Computed values

Formula	Symmetry	Case	experiment	Theory	Remark	Result
NaCaRe3O12	P63/m	-	-	HSE06	-	average volume per atom 16.7 Å³/atom
Lu$_2$LaO$_4$I	Cmcm, orthorhombic	-	-	PBE	-	average volume per atom 17.1 Å³/atom
Li2B2H7(BH4)	P1	-	-	PBE	-	average volume per atom 8.8 Å³/atom
NiRbO$_2$	C2/m, monoclinic	-	-	r²SCAN+rVV10	the magnetic order is undecided	magnetic moment 0.25 μB per atom
Nb3Ru5	Cmmm	no spin	-	PBE	-	density ρ 10.55 g/cm^3; atomisation energy per atom 7.06 eV atom⁻¹; DOS(E$_F$) 0.65 per eV per atom
CaSrSi	Pnma, orthorhombic	gap: HSE06, wavelength: 589, thickness: 500	-	an independent-particle absorption spectrum (r²SCAN, shifted to HSE06's gap)	-	calculated optical absorption edge minus bandgap 0.04 eV; polarization anisotropy of the absorption onset 0.73 eV; α at λ = 589 nm 50.38 per μm; photovoltaic efficiency limit for an absorber thickness of 500 nm 26.7 %; optical constant n at 589 nm 4.29; birefringence at a wavelength of 589 nm 0.889
NiMnP$_2$	P2$_1$/m, monoclinic	-	-	r²SCAN+rVV10	-	average volume per atom 11.9 Å³/atom
BaK$_2$SbH	P4/mbm, tetragonal	-	-	HSEsol	-	formation energy -0.65 eV atom⁻¹
RbCrS$_2$O$_8$	C2/m, monoclinic	-	RbCrS2O8 (P-3): saturation moment per atom 0.25 μB (powder, 1.8 K, magnetisation against field)	r²SCAN	-	magnetic moment 0.00 μB per atom
VCoCs$_2$Cl$_6$	Pmma, orthorhombic	-	-	r²SCAN	-	formation energy -1.81 eV atom⁻¹
Cr$_2$TlLiS$_4$	Imma, orthorhombic	-	-	PBE	-	maximum local magnetic moment 2.94 Bohr magnetons; magnetic polarization J 0.47 T; magnitude of the spin polarisation P at the Fermi energy 73 %; E(lowest non-FM order) − E(FM) 25 meV per magnetic atom
KHgC$_2$N$_2$I	Cmcm, orthorhombic	-	-	r²SCAN+rVV10	-	calculated band-gap energy 2.92 eV
CaBa$_2$B$_6$O$_{12}$	R$\bar{3}$m, rhombohedral	-	-	r²SCAN	-	magnetic moment 0.00 μB per atom
GaSr$_3$N$_3$	P6$_3$/m, hexagonal	-	-	r²SCAN+rVV10	-	calculated minimum vertical gap between the valence and conduction bands 0.94 eV
FeSi	Pnma	-	FeSi (phase not stated): saturation moment per atom 0.1 μB (5 K, disordered alloy, per Fe atom, magnetisation measurements)	r²SCAN	-	maximum local magnetic moment 1.88 Bohr magnetons; magnetic polarization J 0.00 T; magnitude of the spin polarisation P at the Fermi energy 0.0 %; E(lowest non-FM order) − E(FM) -25 meV per magnetic atom
Hg$_2$Sr	P6/mmm, hexagonal	-	-	r²SCAN	-	density ρ 9.45 g/cm^3; energy above the lowest-energy combination of other phases -55 meV/atom; atomisation energy per atom 1.47 eV atom⁻¹; DOS(E$_F$) 0.54 per eV per atom
Ag4MgSnTe4	R-3m	-	-	HSEsol	-	average volume per atom 26.0 Å³/atom
BeCs$_2$P$_2$	Cmc2$_1$, orthorhombic	-	-	r²SCAN	-	calculated band-gap energy 1.35 eV
NaGeCl$_3$	R$\bar{3}$, rhombohedral	-	-	G₀W₀@r²SCAN, before the exciton	-	calculated fundamental gap from G0W0 without electron–hole interaction 5.99 eV
Au$_5$Ho$_2$	P2$_1$/m, monoclinic	-	-	PBE	-	B$_0$ 102 GPa
SnCs$_2$As$_2$S$_6$	P$\bar{3}$m1, trigonal	-	-	r²SCAN+rVV10	-	density ρ 3.89 g/cm^3; energy above the lowest-energy combination of other phases -33 meV/atom; atomisation energy per atom 3.46 eV atom⁻¹
Fe$_2$NiSbO$_6$	P1, triclinic	-	-	r²SCAN+U	-	magnetic moment 0.70 μB per atom
palladium diarsenide (PdAs$_2$)	Pnnm, orthorhombic	wavelength: 633, thickness: 10	-	r²SCAN, from the optical spectrum	-	intraband plasma frequency 3.52 eV
GdCI	C2/m	-	-	r²SCAN+rVV10	-	formation energy -1.04 eV atom⁻¹